Simulation summary

## CoBe3Al2 (Pmna)
r²SCAN results
volume per atom: 10 Å³ per atom

## WMoB6 (R3m)
r²SCAN results
volume per atom: 9 Å³ per atom

## NaAlF₄ (Cmcm)
r²SCAN+rVV10 results
volume per atom: 12 Å³ per atom
observed: volume 11.84 Å³/atom (diffraction)

## Cs₃YAs₂ (Ibam)
r²SCAN+rVV10 results
volume per atom: 42 Å³ per atom

## K₂MgCl₄ (I4/mmm)
r²SCAN results
volume per atom: 27 Å³ per atom

## LaAgO2 (R-3m)
r²SCAN results
volume per atom: 19 Å³ per atom

## MgBe₁₅S₁₆ (I4̄3m)
r²SCAN results
volume per atom: 15 Å³ per atom

## YNpO4 (R-3m)
r²SCAN results
volume per atom: 13 Å³ per atom

## TiS (P63/mmc)
GGA-PBE results
volume per atom: 15 Å³ per atom
observed: volume 15.18 Å³/atom (diffraction)

## α-Cs2CdI4 (P21/m)
r²SCAN+rVV10 results
volume per atom: 47 Å³ per atom
observed: volume 48.51 Å³/atom (diffraction)

## ThNi2 (P4/nmm)
GGA-PBE results
volume per atom: 18 Å³ per atom
observed: ThNi2 (P6/mmm): volume 17.47 Å³/atom (diffraction)

## ErAlB₄ (Cmmm)
r²SCAN results
volume per atom: 10 Å³ per atom

## Co₂Ga₃ (P3̄m1)
r²SCAN results
volume per atom: 13 Å³ per atom

## alpha-quartz GeO₂ (P3₁21), no spin
HSE06+D3 results
volume per atom: 13 Å³ per atom
observed: GeO2 (P3221): volume 13.53 Å³/atom (diffraction)

## AcMgNi4 (F-43m)
r²SCAN results
volume per atom: 16 Å³ per atom

## orthorhombic LaGaO₃ (Pnma)
r²SCAN results
volume per atom: 12 Å³ per atom
observed: volume 11.78 Å³/atom (diffraction)

## KPaIr₂ (Fm3̄m)
r²SCAN results
volume per atom: 20 Å³ per atom

## Sc₄Pd₃ (I4/mmm)
r²SCAN results
volume per atom: 19 Å³ per atom

## Li₂TeO₄ (C2/c)
r²SCAN results
volume per atom: 11 Å³ per atom
observed: Li2TeO4 (P4122): volume 10.82 Å³/atom (diffraction)

## Os₃IrB₄ (Fmm2)
GGA-PBEsol results
volume per atom: 10 Å³ per atom

## Ra₂BaZrO₅ (P4/nmm)
r²SCAN results
volume per atom: 19 Å³ per atom

## Cu₂ZnGeO₄ (P2/m), no spin
HSE06+D3 results
volume per atom: 11 Å³ per atom

## ScHfV₂Si₂ (P3̄m1)
r²SCAN results
volume per atom: 17 Å³ per atom

## GeSe (Cmc2₁)
r²SCAN+D4 results
volume per atom: 24 Å³ per atom
observed: GeSe (Pnma): volume 22.57 Å³/atom (diffraction)

## Pb₃ErRhO₆ (R3̄c)
r²SCAN results
volume per atom: 15 Å³ per atom

## Th₃Sn (Pm3̄m)
GGA-PBE results
volume per atom: 30 Å³ per atom

## Ca₃O₂(OH)₂ (R3̄m)
r²SCAN results
volume per atom: 12 Å³ per atom

## Ce2ThO6 (P-3m1)
r²SCAN results
volume per atom: 14 Å³ per atom

## MgAgAs (F-43m)
GGA-PBE results
volume per atom: 21 Å³ per atom
observed: volume 20.25 Å³/atom (diffraction)

## AgTi₂S₄ (P3m1)
vdW-DF-cx results
volume per atom: 18 Å³ per atom

## Na₂ScO₂F (P3̄m1)
BEEF-vdW results
volume per atom: 12 Å³ per atom

## HfZrO4 (P-4m2)
r²SCAN results
volume per atom: 11 Å³ per atom